Calculations on CsPb2Cl5 [Immm] with PET-OMAD-S+D3(BJ) (machine-learned potential) yield a bulk modulus B of 27 GPa. When CsPb2Cl5 (tetragonal layered, I4/mcm) is measured, the bulk modulus is 13.1 GPa (single crystal, 300 K, high-pressure single-crystal X-ray diffraction).
With PET-OMAD-S (machine-learned potential), we obtain for PdHfSi₂ [Pmc2₁] a bulk modulus B of 141 GPa.
Calculations on ZnCaO₂ [Pnma] with MACE-MPA-0 (machine-learned potential) yield a bulk modulus B of 96 GPa.
Calculations on InCdLiSe₃ [Cm] with DFT-PBEsol yield a bulk modulus B of 37 GPa.
With SevenNet-0+D3(BJ) (machine-learned potential), we obtain for Sn₄ZrS₂Se₈ [Cm] a bulk modulus B of 31 GPa.
With PET-OMAD-S (machine-learned potential), we obtain for Mo3GeSi5 [Imm2] a bulk modulus B of 196 GPa.
Calculations on NiNb₂Ge₂ [C2/m] with PET-OMat-S (machine-learned potential) yield a bulk modulus B of 174 GPa.
With DFT-HSE06, we obtain for Al₂RhIr₃W₂ [I4mm] a bulk modulus B of 303 GPa.
With MACE-MPA-0+D3(BJ) (machine-learned potential), we obtain for HfZr3S6Se2 [P2/m] a bulk modulus B of 37 GPa.
With DFT-HSE06, we obtain for Hg2PoTe [P4/mmm] a bulk modulus B of 52 GPa.
Calculations on Rh₂Mg₂Si [P4/mbm] with DFT-PBEsol yield a bulk modulus B of 129 GPa.
Calculations on InCu₅Au₆ [P2/m] with PET-OMat-S (machine-learned potential) yield a bulk modulus B of 126 GPa.
With DFT-PBEsol, we obtain for Pt₅Rh₂Ag₂ [Imm2] a bulk modulus B of 239 GPa.
With DFT-HSE06, we obtain for CuLaSTe [P2₁/c] a bulk modulus B of 64 GPa.
With PET-OMAD-S (machine-learned potential), we obtain for Sn₂Au₂Sb [Cmc2₁] a bulk modulus B of 60 GPa.
Calculations on Fe3Ir8 [C2/m] with DFT-PBEsol yield a bulk modulus B of 298 GPa.
Calculations on Tl₂ScRbCl₆ [R3] with DFT-PBEsol yield a bulk modulus B of 17 GPa.
Calculations on W₄Te₅S₃ [Cm] with r²SCAN+rVV10 yield a bulk modulus B of 44 GPa.
Calculations on AgZn₃Cd₆Sr [P-6m2] with DFT-r2SCAN yield a bulk modulus B of 58 GPa.
With DFT-PBEsol, we obtain for TaBa₂As₃ [Cmcm] a bulk modulus B of 51 GPa.
Calculations on AgSn2As3 [Cc] with PET-MAD-S 1.6 (machine-learned potential) yield a bulk modulus B of 53 GPa.
With DFT-r2SCAN, we obtain for InNi₅ [Cmmm] (remark: doubtful) a bulk modulus B of 182 GPa.
Calculations on AuAsO4 [I-4] with DFT-PBEsol yield a bulk modulus B of 51 GPa.
With PET-MAD-S 1.6 (machine-learned potential), we obtain for PbSr₄S₅ [I4/mmm] a bulk modulus B of 54 GPa.